First-principles data

Compound; Space group; Theory; Result; observed
ceria (CeO2); Fm-3m; rVV10+U; volume 14 Å³ per atom; volume = 13.20 Å³/atom (diffraction)
intermetallic TiMnFePt; F-43m, cubic; MACE-MPA-0 (machine-learned potential); formation energy -0.4 eV per atom; -